Computed values

## wurtzite AlSb [P6_3mc, hexagonal], biaxially strained by -0.5% in the (11-20) plane
r2SCAN+D4 results
atomic volume: 29.0 Å3/atom
expt.: unstrained AlSb (F-43m): volume 28.86 Å³/atom (diffraction)